| Crystal | Space group | Case | Method | Remark | Electron affinity [eV] | observed |
|---|---|---|---|---|---|---|
| CuPt-ordered InGaSb2 | R3m | (11-20) surface, 4.4 Å film | LDA | - | 4.01 | - |
| CdSb (cadmium monoantimonide) | No. 61 | (010)-oriented surface, film thickness 12.4 Å | HSE06 | - | 3.76 | - |
| γ-InSe | R3m | sheet, 2 layers | optB88-vdW | - | 4.86 | InSe (layered, R3m): electron affinity 4.45 eV (few layers) |
| W2MoS6 | - | neutral Mo antisite on the W site (site 1 of 2) in a sheet, 27-site supercell | PBE | - | 4.02 | - |
| BeZn2SSe2 | No. 156 | (11-20)-oriented surface, film thickness 7.6 Å | r2SCAN | - | 3.11 | - |
| BiSbSe2Te | C2/m | sheet, 1 layer | PBE0@PBE | - | 4.22 | - |
| lautite (CuAsS) | Pnma | (010) surface, 5.6 Å film | RPBE | - | 3.83 | - |
| ordered Hg0.8Zn0.2S | No. 160 | (11-20)-oriented surface, film thickness 8.3 Å | PBEsol | - | 4.87 | - |
| LiZnN (lithium zinc nitride) | - | (110)-oriented film, ~10 Å thick, outermost Li replaced by In | PBE | - | 3.24 | - |
| CrSiTe3 (chromium silicon tritelluride) | No. 148 | free-standing 2D crystal, 1-layer | HSE06 | doubtful: the step to a band edge, which was taken from another method's bands, may not hold here | 4.22 | - |
| TiSi3C4 | P3m1 | (11-20) surface, 7.8 Å film | PBEsol | - | 3.96 | - |
| wurtzite-derived zinc silicon nitride | - | (100)-oriented surface, film thickness 5.2 Å | PBE | - | 3.07 | - |
| SrMg2N2 | No. 164 | (11-20)-oriented surface, film thickness 3.6 Å | HSE06 | - | 2.34 | - |
| PbO (lead monoxide) | No. 129 | free-standing 2D crystal, 2-layer | LDA | - | 2.86 | - |
| TiSnO4 | No. 65 | (010)-oriented surface, film thickness 13.3 Å | r2SCAN | - | 5.35 | - |
| Mg2ZnO3 | - | (001)-oriented film, ≈9-Å-thick layer, film plane {110} in the underlying cubic frame, outermost Mg exchanged for Cd | HSE06 | - | 3.83 | - |
| InBNSb | R3m | (11-20) surface, 3.6 Å film | PBEsol | - | 3.48 | - |
| MgCdSe2 | P3m1 | (11-20) surface, 4.3 Å film | HSE06@PBE | - | 3.32 | - |
| wurtzite gallium(III) arsenide | - | (10-10)-oriented surface, film thickness 14.1 Å | PBE | - | 4.20 | GaAs (cubic, F-43m): electron affinity 4.07 eV |
| As2SSe2 | No. 8 | free-standing 2D crystal, 2-layer | r2SCAN+D3(BJ) | doubtful | 4.25 | - |
| Ba5P4 | No. 62 | (001)-oriented surface, film thickness 8.4 Å | r2SCAN | - | 1.08 | - |
| rutile germanium oxide | No. 136 | (001)-oriented surface, film thickness 4.4 Å | HSE06@PBE | - | 6.35 | - |
| tetragonal yttrium oxide fluoride | - | (100)-oriented surface, film thickness 3.8 Å | LDA | - | 1.83 | - |
| ordered Zr0.5Ti0.5O2 | No. 12 | (100)-oriented surface, film thickness 6.1 Å | PBEsol | - | 4.05 | - |